First-principles data

GGA-PBEsol predicts that V2PdSi2 (P4/mbm) (-0.75% biaxial strain in the (001) plane) has a mean atomic volume of 13.2 A^3/atom.
r²SCAN predicts that Br2 Cl4 Rb2 Te1 (I4/mmm, #139) has a mean atomic volume of 32.3 A^3/atom.
r²SCAN gives Ag1 Cu2 I4 (P-42m, #111) (at a pressure of 1 GPa) a mean atomic volume of 31.2 A^3/atom.
revTPSS gives MgTiNi4 (F-43m) a mean atomic volume of 12.3 A^3/atom.
r²SCAN gives Nb2AlC MAX phase a mean atomic volume of 14.5 A^3/atom.
HISS gives Nb1 Sb1 Ta1 Zr1 (I4/mmm, #139) a mean atomic volume of 19.6 A^3/atom.
PET-MAD-S 1.6 (machine-learned potential) gives ordered Sr2InZn3Sn1.5Ge2.5 (Fmm2, #42) a mean atomic volume of 23.1 A^3/atom.
GGA-PBEsol gives CsSc5S8 (C2/m) a mean atomic volume of 22.2 A^3/atom.
HSE06 gives In4 La2 Rh1 Si2 (I4/mmm, #139) a mean atomic volume of 23.7 A^3/atom.
EAM (force field) gives Ag5 Pd4 (C2/m, #12) a mean atomic volume of 15.8 A^3/atom.
GGA-PBEsol gives ZnGa2SeTe3 (C2) a mean atomic volume of 28.1 A^3/atom.
CHGNet 0.3.0+D3(BJ) (machine-learned potential) predicts that wadsleyite (Mg2SiO4) (Imma) has a mean atomic volume of 9.7 A^3/atom. When it is measured, the volume is 9.63 Å³/atom (diffraction).